{"formula": "Ba6SSe5", "sg": "C2/m, No. 12", "case": "substitutional Te on the Se site (site 2 of 3), 1 in 15", "xc": "PBEsol", "calculated maximum gap around the Fermi energy [eV]": 1.774, "calculated energy gap between occupied and unoccupied states [eV]": 1.774}
{"formula": "Sn4TaS6Se4", "sg": "P3m1, No. 156", "case": "substitutional Sb on the Sn site (site 2 of 4), 1 in 12", "xc": "r2SCAN", "mean density of states in a window of roughly ±0.4 eV centred on E_F [states/eV per atom]": 0.203}
{"formula": "Al3CuNiPdZr3", "sg": "P-6, No. 174", "case": "neutral Ni-on-Zr antisite defect, 27-atom cell, from the pure elements", "xc": "LDA", "remark": "doubtful: it includes the strain energy of another functional's geometry", "formation energy [eV]": 2.26}
{"formula": "La2MoO6", "sg": "P21/c", "case": "Nb substituting for Mo, 1 in 4", "xc": "HSE06", "calculated maximum gap around the Fermi energy [eV]": 2.982, "calculated energy gap between occupied and unoccupied states [eV]": 0.860, "net μ_spin per cell [Bohr magnetons]": 1, "maximum spin magnetic moment on a single atom [Bohr magnetons]": 0.293, "observed": "undoped La2MoO6 (I-42m): band gap = 3.65 eV (powder, absorption edge from reflection spectrum)"}
{"formula": "Pb2Sn2SeTe3", "sg": "P1", "case": "neutral Se-on-Te antisite (site 1 of 3), 32-atom cell", "xc": "PBEsol", "average outward breathing displacement of the defect's nearest neighbours [Å]": -0.102, "greatest distance moved by any host atom [Å]": 0.174}
{"formula": "Cu2AgNi(11-20) surface", "sg": "R3m, No. 160", "case": "6.6 Å film", "xc": "PBEsol", "specific surface energy [J/m²]": 1.58}
{"formula": "La3Te2S", "sg": "P-3m1, No. 164", "case": "neutral La interstitial, 24-atom cell", "xc": "vdW-DF-C09", "mean density of states in a window of roughly ±0.4 eV centred on E_F [states/eV per atom]": 0.603}
{"formula": "1T-titanium(IV) selenide", "xc": "HSEsol", "mean density of states in a window of roughly ±0.4 eV centred on E_F [states/eV per atom]": 0.162}